| formula | symmetry | system | functional | remark | result | observed |
|---|---|---|---|---|---|---|
| monoclinic PbSn<sub>2</sub>ZnSe<sub>3</sub>S | Cm | - | hybrid DFT (HSE06) | - | orientationally averaged effective hole mass (harmonic average) 0.411 m₀; maximum phonon frequency at Γ (simulation cell) 248.3 cm^-1; energy relative to the composition-weighted average of PbSn<sub>2</sub>ZnS<sub>4</sub> and PbSn<sub>2</sub>ZnSe<sub>4</sub> in their Cm forms 6.787 meV atom⁻¹ | - |
| trigonal RaMgAsH | P3m1 | - | PBEsol+SOC | doubtful: it includes the strain energy of another functional's geometry | formation energy per atom -0.75 eV/atom | - |
| monoclinic In<sub>3</sub>GaP<sub>3</sub>As | Pm | - | PET-MAD-S 1.6 (machine-learned potential) | - | lowest optical phonon frequency at Γ (imaginary shown as negative) 58.46 cm^-1 | - |
| triclinic RbScZnBr<sub>3</sub>Cl<sub>3</sub> | P1 | - | DFT-PBEsol | doubtful | orientationally averaged effective hole mass (harmonic average) 2.014 m₀ | - |
| TaPd6In | P4/mmm | - | DFT-PBEsol | - | calculated energy band gap 0.00 eV | - |
| Cd2SSe | I41/amd | -0.75% biaxial strain in the (001) plane | DFT (r2SCAN) | - | lowest optical phonon frequency at Γ (imaginary shown as negative) 52.38 cm^-1 | - |
| rhombohedral NaYBi<sub>2</sub>O<sub>6</sub> | R3 | in the NaScBi<sub>2</sub>O<sub>6</sub> lattice | BLYP | - | calculated E<sub>g</sub>^dir 0.860 eV | - |
| hexagonal InSnSb | P6<sub>3</sub>mc | uniaxial [0001] strain of -1.2% | hybrid DFT (HSE06) | doubtful | density of states N(E) averaged over approximately E<sub>F</sub> ± 0.2 eV 0.346 states/eV per atom | - |
| orthorhombic barium trisulfide | Aea2 | uniaxial [010] strain of +2.4% | DFT (LDA) | - | V/N 26.0 Å³ per atom | unstrained BaS3 (P21212): volume 24.16 Å³/atom (diffraction) |
| rhombohedral HfNF | R-3m | - | DFT-PBEsol | - | C13 135.9 GPa; C33 230.8 GPa; C44 98.98 GPa; Poisson's ratio from the Hill-averaged bulk and shear moduli 0.344; longitudinal wave speed c<sub>L</sub> in a polycrystal 5.223 km s⁻¹; transverse acoustic velocity v<sub>T</sub> in polycrystalline form 2.545 km s⁻¹ | - |
| Ag2CdGeS4 | I-4 | - | vdW-DF2 | - | V/N 26.3 Å³ per atom | - |
| trigonal ZnTiTeO<sub>6</sub> | P312 | - | DD-r2SCANH | - | calculated E<sub>g</sub>^dir 4.676 eV | - |
| rhombohedral InGaNAs | R3m | - | N12 | - | calculated energy band gap 0.00 eV | - |
| Fe2RuCo3Ga6 | C2/m | - | SOGGA11 | - | V/N 12.8 Å³ per atom | - |
| cubic Mg<sub>2</sub>TiSe<sub>4</sub> | Fd-3m | pressure: 1.5 GPa | DFT (r2SCAN) | - | a-axis lattice constant 10.88 Å; crystal density 4.254 g/cm³; average nearest-neighbor distance ⟨d<sub>NN</sub>⟩ 2.481 Å; ⟨d<sub>NN</sub>⟩ (Ti site, 4-fold coordination) 2.394 Å | - |
| tetragonal Ti<sub>2</sub>RuSi<sub>2</sub> | P4/mbm | - | DFT-PBEsol | without LO-TO splitting | highest Γ-point phonon frequency 475 cm^-1 | - |
| triclinic Ca<sub>2</sub>TlInBr<sub>5</sub>Cl | P1 | - | DFT (r2SCAN) | - | calculated energy band gap 3.84 eV | - |
| rhombohedral Ti<sub>3</sub>Nb<sub>3</sub>Ir<sub>2</sub> | R32 | - | DFT-PBEsol | - | Voigt–Reuss–Hill shear modulus 84.54 GPa; E<sub>Hill</sub> 224.0 GPa; C11 320.1 GPa; C12 153.4 GPa; C13 167.4 GPa; C33 303.6 GPa | - |
| triclinic zinc orthovanadate | P-1 | - | DFT (r2SCAN) | - | maximum first-shell bond length around vanadium 1.748 Å | - |
| hexagonal silicon carbide | P-6m2 | uniaxial [11-20] strain of -1% | r2SCAN+rVV10 | - | V/N 13.9 Å³ per atom | unstrained SiC (R3m): volume 10.33 Å³/atom (diffraction) |
| monoclinic TaNbCo<sub>10</sub> | C2/m | - | PBEsol+SOC | - | net magnetic moment μ 0.84 Bohr magnetons per atom | - |
| Co3Ir | P-6m2 | - | DFT-PBEsol | - | density of states N(E) averaged over approximately E<sub>F</sub> ± 0.4 eV 1.184 states/eV per atom; spin polarization near the Fermi level -12.46 %; maximum phonon frequency at Γ (simulation cell) 296.4 cm^-1; largest atomic spin magnetic moment 1.704 Bohr magnetons | - |
| rhombohedral yttrium orthoaluminate | R-3 | - | TM | - | V/N 11.3 Å³ per atom | YAlO3 (P63/mmc): volume 12.34 Å³/atom (diffraction) |
| WMoN | P2/m | - | PET-OMAD-S (machine-learned potential) | - | formation energy per atom -0.39 eV/atom | - |